DFT results

* Sn₂BiSbSe₅ (Cm): SCAN theoretical E_gap 0.00 eV
* CuNbO₃ (C2/m), +1.6% equibiaxial strain in (001): DD-r2SCANH theoretical E_gap 2.41 eV; vs observed: unstrained CuNbO3 (C2/m): band gap = 2.0 eV (approximate value)
* Na₂AsH (I4mm): hybrid DFT (HSE06) theoretical E_gap 1.74 eV
* K₂PtS₂ (Immm): DFT (PBEsol) theoretical E_gap 1.16 eV
* MnGe₂SeTe₂ (P3m1): hybrid DFT (HSE06) (remark: not the ground state) theoretical E_gap 0.29 eV
* MnNiCu2 (I-4m2): hybrid DFT (HSE06) theoretical E_gap 0.00 eV
* CoPt₂Al₄ (R3̄m), +1.2% equibiaxial strain in (0001): DFT-LDA theoretical E_gap 0.00 eV
* GaAl2BN4 (I-42m), -3% biaxial strain in the (001) plane: hybrid DFT (HSE06) theoretical E_gap 4.59 eV
* La₂Ag₃AuSi₄ (C222): DFT (r2SCAN) theoretical E_gap 0.00 eV
* BaSrSi8O18 (P312): DFT (PBEsol) theoretical E_gap 4.47 eV
* BaB₂PbO₆ (R3̄): HISS theoretical E_gap 4.84 eV
* Mg₃Nb₂O₈ (C2/m): DD-RSH-CAM theoretical E_gap 7.78 eV
* Hf2TiPt9 (P-3m1): HISS theoretical E_gap 0.00 eV
* Au3Zn2 (C2/m): SG4 theoretical E_gap 0.00 eV
* CaY₂O₄ (Cmcm): hybrid DFT (HSE06) theoretical E_gap 4.68 eV
* tetragonal BaO₂, shear strain of +3% between the [001] and [110] directions: hybrid DFT (HSE06) theoretical E_gap 3.80 eV
* Tl₂TeSeO₆F₂ (Pm): hybrid DFT (HSE06) theoretical E_gap 2.58 eV
* K₂MgGeSe₄ (I4̄2m), +1.2% equibiaxial strain in (110): DFT (r2SCAN) theoretical E_gap 2.35 eV
* MgZn₂S₂Se (I4̄m2): DD-r2SCANH theoretical E_gap 3.69 eV
* ZnSnO₃ (Amm2): evGW0@r2SCAN theoretical E_gap 2.77 eV; vs observed: ZnSnO3 (R-3): optical gap = 3.7 eV (at an unstated temperature, by optical absorption)
* Ca₂NH (P3̄m1): vdW-DF-cx theoretical E_gap 1.78 eV
* FrLuS₂ (P6₃/mmc): LAK theoretical E_gap 2.63 eV
* MgTiO₃ (R32): DFT (r2SCAN) theoretical E_gap 2.41 eV; vs observed: MgTiO3 (geikielite, R-3): band gap = 3.7 eV
* LaBiCu₂O₂Te₂ (P4mm): hybrid DFT (HSE06) theoretical E_gap 0.68 eV
* brownmillerite Sr2In2O5 (Ima2): r2SCAN+D3(BJ)+SOC theoretical E_gap 1.48 eV
* SrMg2Sn2 (I4/mmm), +2.4% uniaxial strain along [110]: LAK theoretical E_gap 0.00 eV
* Ba₄Mg₂AgAuSn₄ (Imm2): DFT (PBEsol) (remark: doubtful: it relaxed to a cell whose proportions differ from the given one's by over 8%) theoretical E_gap 0.00 eV
* CdHfN2 (P3m1): hybrid DFT (HSE06) theoretical E_gap 2.20 eV
* Li₁₀N₃Br (P6̄m2), +2% (0001) biaxial strain, out-of-plane dimension fixed: r2SCAN+D3(BJ) theoretical E_gap 1.88 eV
* CsCl₂ (I4/mmm), [100] axis strained uniaxially by -0.5%: optB88-vdW theoretical E_gap 1.98 eV
* VZr₂Se₂S₄ (C2/m): HSE06+D3(BJ) (remark: doubtful: the cell isn't fully relaxed) theoretical E_gap 0.33 eV
* Ti₅W₃ (P4/mmm): HSE12 theoretical E_gap 0.00 eV